First-principles data

## gamma-lanthanum
DFT (PBEsol) results
volume: 34.8 Å³/atom
expt.: La (Fm-3m): volume 37.03 Å³/atom (diffraction)

## Pt₂Al₃ (P3̄m1, #164), [112̄0] axis strained uniaxially by +2%
PET-MAD-S 1.6 (machine-learned potential) results
volume: 16.2 Å³/atom

## Cr3Ir (Pm-3n), -1.5% biaxial strain in the (001) plane
r2SCAN+rVV10 results
volume: 11.9 Å³/atom
expt.: unstrained Cr3Ir (Pm-3n): volume 12.85 Å³/atom (diffraction)

## Ta₇Co (Pm3̄, #200)
DFT (PBEsol) results
volume: 17.0 Å³/atom

## RuRh (P-3m1), +3% uniaxial strain along [11-20]
r2SCAN meta-GGA results
volume: 13.9 Å³/atom

## Cu₂CdSnS₂Se₂ (P1, #1)
PET-MAD-S 1.6 (machine-learned potential) results
volume: 22.8 Å³/atom

## BaHOI (P6₃mc, #186)
MS-B86bl results
volume: 27.8 Å³/atom

## NbAuIn (P6₃/mmc, #194)
AM05 results
volume: 18.3 Å³/atom